RePtSb in F-43m by SevenNet-0 (machine-learned potential) (remark: doubtful: the cell is unstable against strain in DFT) => elastic constant C11 140.8 GPa, elastic constant C12 186.1 GPa, elastic constant C44 -8.91 GPa
Pb2BiNbO6 in Pmm2 by DFT (LDA) (remark: doubtful: it includes the strain energy of another functional's geometry) => formation energy -1.88 eV per atom
PdNi3GeSi in Pmma by DFT (r2SCAN) => volume 12.2 Å³ per atom
CaHfFe4 in F-43m by DFT (PBE) => magnetic moment 0.92 μB per atom
alpha-gallium oxide, (0001) plane strained biaxially by -1% by PET-OMat-S (machine-learned potential) => energy relative to the unstrained cell 2.690 meV/atom, mean in-plane stress, positive in tension -4.310 GPa
cesium germanium iodide in P4/mbm by HSE06+D3(BJ) => calculated band gap 0.97 eV; vs experimental value: CsGeI3 (perovskite): band gap = 1.6 eV
LiBiO3 in R-3 by SCAN => hole mass (harmonic mean over directions) 3.457 m_e
ordered Sn0.25Ge0.75Se in Pm by DFT (LDA) => volume 22.8 Å³ per atom
stannite Cu2CdGeSe4 in I-42m, -2.4% biaxial strain in the (001) plane by DFT (r2SCAN) => volume 22.7 Å³ per atom
ordered Si0.5Ge0.5O2 in Cmmm by hybrid DFT (HSE06) => calculated band gap 4.95 eV
CsRb2MnF7 in P4/mbm by PBE+U => largest spin moment on one atom 2.970 μB
SnSiGe2O8 in P2/m by PET-MAD-S 1.6 (machine-learned potential) => volume 9.6 Å³ per atom
ordered In0.5Ga0.5N in P3m1, (0001) plane strained biaxially by +0.75% by HSE06@PBE => calculated smallest direct gap 1.461 eV; vs experimental value: In0.5Ga0.5N (alloy, wurtzite, P63mc): band gap = 1.75 eV (film, 295 K, optical absorption)
Sr2WCrO6 in Fmmm by PBE+U => volume 12.8 Å³ per atom
Tl6SeO6 in R-3 by DFT (PBE) => volume 19.4 Å³ per atom
AlBN2 in P3m1, +2.4% uniaxial deformation along [0001] by DFT (PBE) => energy relative to the unstrained cell 8.700 meV/atom, uniaxial stress, positive in tension 13.71 GPa